{"compound": "CuLa3GeSe7", "space_group": "P63", "method": "r2SCAN+rVV10", "aa component of the lattice thermal conductivity tensor at 300 K (BTE with r2SCAN force constants) [W m-1 K-1]": 1.59, "κ_lat,b (300 K, BTE, r2SCAN) [W m-1 K-1]": 1.59, "lattice thermal conductivity κL in the c direction at 300 K from the phonon BTE with the r2SCAN functional [W m-1 K-1]": 2.03, "MFP below which phonons contribute 50% of κ_lat at 300 K (r²SCAN, BTE) [nm]": 39.2, "Tr(κL)/3 of the isotopically pure material at 300 K (BTE, r2SCAN functional) [W m-1 K-1]": 1.76, "Γ_4ph/Γ_total of heat-carrying phonons at 300 K (r2SCAN, BTE) [%]": 4.7}
{"compound": "Ir5FeMg2B2", "space_group": "P4/mbm", "method": "DFT (r2SCAN)", "bulk modulus [GPa]": 239}
{"compound": "Cu3Pt2", "space_group": "R-3m", "method": "DFT (r2SCAN)", "width of the photon-energy range with indefinite permittivity [eV]": 0.00, "C*ab": 8, "lightness L*": 86, "CIELAB a*": 1, "yellowness (b*)": 8, "lowest of the three principal plasma energies [eV]": 5.33}
{"compound": "TlAu3Li6", "space_group": "P21/m", "system": "wavelength: 1240, thickness: 10", "method": "DFT (r2SCAN)", "lowest of the three principal plasma energies [eV]": 3.15, "ωp,mid/ωp,max (principal values)": 0.79, "reflectivity R(λ = 1240 nm) [%]": 79, "plasmonic FOM (−Re ε/Im ε) at 1240 nm": 0.67, "lightness L*": 88, "CIELAB a*": 1}
{"compound": "WMg3N4", "space_group": "Pmn21", "system": "temperature: 300, mass of: W, mass: 24.3", "method": "Boltzmann equation in r2SCAN, with W's mass set to 24.3", "Tr(κph)/3 at T = 300 K from the phonon Boltzmann equation at the r2SCAN level, with one atomic species assigned a different mass [W m-1 K-1]": 43.88, "phonon thermal conductivity κph in the highest-κ direction at 300 K, from the Boltzmann equation with r2SCAN and a modified mass for one element [W m-1 K-1]": 47.23, "smallest principal component of the lattice thermal conductivity tensor at 300 K from the Boltzmann transport equation with r²SCAN and a modified mass for one element [W m-1 K-1]": 40.05, "lattice thermal conductivity anisotropy κ_max/κ_min at 300 K with one element's mass changed (BTE, r2SCAN)": 1.18, "r2SCAN BTE isotope-pure κph at T = 300 K, averaged over directions, with one element assigned a different mass [W m-1 K-1]": 46.42, "r²SCAN BTE mode-averaged phonon linewidth normalized by frequency at 300 K with mass substitution on one element [%]": 0.63}
{"compound": "Y2O4", "space_group": "C2/m", "method": "hybrid DFT (HSE06)", "HSE06 main Raman peak position in the region above 50 cm⁻¹ [1/cm]": 989, "HSE06 Raman efficiency of the most intense line above 50 cm⁻¹ [10⁻⁹ per cm and steradian]": 168.6, "total Raman dS/dΩ (HSE06, non-LO modes with ω > 50 cm⁻¹) [10⁻⁹ per cm and steradian]": 429.2, "strongest-peak-to-total Raman area ratio A_peak/A_total (HSE06) [%]": 39, "highest Γ-point phonon frequency without LO–TO splitting (HSE06) [1/cm]": 989}
{"compound": "AlCdAsSe(11-20) surface", "space_group": "R3m", "method": "DFT (r2SCAN)", "VBM depth below vacuum [eV]": 5.74}
{"compound": "SmMnSbO", "space_group": "P4/nmm", "method": "DFT (r2SCAN)", "volume per atom [Å3/atom]": 20.4}
{"compound": "Mo2Ba3O9", "space_group": "R-3c", "method": "strained cells' stresses (r2SCAN)", "longitudinal elastic modulus (AMSET input) [GPa]": 113}
{"compound": "AlNi7", "space_group": "Fm-3m", "method": "Meep, on r2SCAN", "wire-grid polarizer extinction ratio at 193 nm [dB]": 15.9, "pass-axis transmittance of the wire grid at 193 nm [%]": 28}
{"compound": "TiGeO4", "space_group": "Cmmm", "method": "r2SCAN+U+rVV10", "bulk modulus [GPa]": 248}
{"compound": "Na3GeTaSi3O12", "space_group": "Cc", "method": "DFT (r2SCAN)", "total magnetic moment per atom [μ_B/atom]": 0.00}
{"compound": "Cu3Mg2Si", "space_group": "P63/mmc", "method": "DFT (PBEsol)", "bulk resistivity at room temperature [micro-ohm cm]": 6.9}
{"compound": "Ti2MoIr", "space_group": "Fm-3m", "method": "DFT (r2SCAN)", "enthalpy of formation [eV per atom]": -0.68}
{"compound": "K2GeSe4", "space_group": "P21/c", "method": "Boltzmann equation in r2SCAN+rVV10", "coherence fraction κC/(κP + κC) at 300 K from r2SCAN BTE calculations [%]": 35.17, "lattice thermal conductivity anisotropy ratio κ_max/κ_min at 300 K (BTE, r2SCAN)": 1.27, "lowest directional κL at 300 K (r2SCAN, phonon BTE) [W m-1 K-1]": 0.40, "r2SCAN BTE mode-averaged phonon linewidth normalized by frequency at 300 K [%]": 4.54, "orientation-averaged phonon thermal conductivity at 300 K from r²SCAN Boltzmann transport calculations [W m-1 K-1]": 0.46}
{"compound": "orthorhombic indium tungstate", "method": "hybrid DFT (HSE06)", "total magnetic moment per atom [μ_B/atom]": 0.00}
{"compound": "samarium aluminate perovskite", "method": "DFT (r2SCAN)", "remark": "without LO-TO splitting", "highest-frequency Γ mode without LO–TO splitting [1/cm]": 760}
{"compound": "SnTi2CaO6", "space_group": "Amm2", "method": "r2SCAN+rVV10", "max. AOFM for longitudinal acoustic waves [10⁻¹⁵ s³/kg]": 14.66, "highest value of the Brillouin figure n⁷p²/(ρv) [10⁻⁹ m² s/kg]": 619, "dn_avg/dP [10⁻³ per GPa]": 12.67, "max. stress optical coefficient (SOC) [per TPa]": 7.20}
{"compound": "AlPtLu", "space_group": "Pnma", "method": "DFT (r2SCAN)", "enthalpy of formation [eV per atom]": -1.25}
{"compound": "Sr2Ta2O7 (strontium pyrotantalate)", "space_group": "C2/m", "system": "(010) facet", "method": "DFT (r2SCAN)", "surface energy [J/m^2]": 0.75}
{"compound": "BiPb3", "space_group": "Pm-3m", "method": "r2SCAN, with independent particles", "extinction coefficient κ of the film at a wavelength of 248 nm": 2.80, "optical constant n of the film at a wavelength of 248 nm": 0.41}
{"compound": "BiSbO4", "space_group": "P-1", "method": "DFT (r2SCAN)", "volume per atom [Å3/atom]": 13.4, "measured": "BiSbO4 (C2/c): volume 12.86 Å³/atom (293 K, diffraction)"}
{"compound": "ZrSc2Te4", "space_group": "C2/m", "method": "r2SCAN, Reuss's bound at 300 K", "bulk modulus in the Reuss approximation at T = 300 K from the r2SCAN meta-GGA [GPa]": 48.8}
{"compound": "Ba3O2Br", "space_group": "P21/m", "method": "DFT (r2SCAN)", "density [g cm⁻³]": 4.27, "energy relative to the most stable decomposition products [meV per atom]": 36, "cohesive energy of the solid [eV per atom]": 4.67, "total DOS at the Fermi energy [per eV per atom]": 0.21}